{"compound": "UCdO4", "space_group": "R-3m", "system": "+1.5% biaxial strain in the (0001) plane", "method": "GGA-PBEsol", "volume [Å³/atom]": 12.5, "observed": "unstrained UCdO4 (Cmmm): volume = 14.09 Å³/atom (diffraction)"}
{"compound": "Pt5Ni4Au", "space_group": "P4/mmm, #123", "method": "LDA", "remark": "doubtful", "volume [Å³/atom]": 13.1}
{"compound": "dichromium carbide", "space_group": "Pnnm, #58", "method": "GGA-PBEsol", "volume [Å³/atom]": 9.5}
{"compound": "MgY2Ag", "space_group": "P4/mmm", "method": "r²SCAN", "volume [Å³/atom]": 25.6}